Calculated properties

compound & symmetry & system & functional & remark & result & observed \\
\hline
Ni$_{3}$PtO$_{6}$ & R3, no. 146 & - & HSE & - & calculated smallest direct gap 2.023 eV; highest spin magnetic moment among all atomic sites 1.722 Bohr magnetons & - \\
Ga$_{4}$Sr & I4/mmm, no. 139 & - & r²SCAN & - & mass density 5.810 g/cm³; mean NN distance 2.731 Å; a-axis lattice constant 4.430 Å; lattice constant c 10.68 Å; first-shell ⟨d⟩ at the Ga site 2.614 Å & a = 4.43, c = 10.71 Å (BaAl4 type) \\
MgSrSe$_{2}$ & R$\bar{3}$m, no. 166 & +1.5% biaxial strain in the (0001) plane, other dimensions held & HSE & - & calculated smallest direct gap 2.997 eV & - \\
Pd$_{2}$V$_{2}$Ta & Fmmm, no. 69 & - & GGA-PBEsol & doubtful: it relaxed to a cell whose proportions differ from the given one's by over 8% & volume per atom 14.6 Å^3/atom & - \\
NiSi2 & Fm-3m & +0.75% biaxial strain in the (110) plane & HISS & without LO-TO splitting & maximum zone-center phonon frequency (no LO-TO splitting) 351 cm-1 & - \\
Ni2InAuSn2 & P-4m2 & - & GGA-PBEsol & - & compression modulus 111 GPa & - \\
BaPbF6 & R-3 & +6.75% shear strain between [1-100] and [0001] & GGA-PBEsol & - & calculated bandgap 3.28 eV & - \\
AlInN$_{2}$ & R3m, no. 160 & +1.5% biaxial strain in the (10-10) plane & MN15-L & - & calculated bandgap 0.90 eV & Al0.5In0.5N (alloy, wurtzite, P63mc): optical gap 2.56 eV (film, sputtered on sapphire, degenerate n-type 10^20-10^21 cm-3, Burstein-Moss shifted) \\
PtV$_{5}$ & Cmmm, no. 65 & on the lattice of V5Ni & r2SCAN+rVV10 & - & calculated bandgap 0.00 eV & - \\
bismuth niobate & C2/c, no. 15 & - & r²SCAN & - & a-axis lattice constant 7.175 Å; lattice parameter b 11.26 Å; lattice constant c 5.111 Å; mass density 7.688 g/cm³; mean NN distance 1.974 Å; interaxial angle β in the conventional cell 130.1 deg & BiNbO4 (phase not stated): density 7.297 g/cm³ (from XRD lattice parameters) \\
zinc selenide & - & - & PET-OMAD-S+D3(BJ) (machine-learned potential) & - & volume per atom 21.7 Å^3/atom & volume 22.55 Å³/atom (diffraction) \\
SiGe & R3m, no. 160 & - & GGA-PBEsol & - & calculated smallest direct gap 0.711 eV & - \\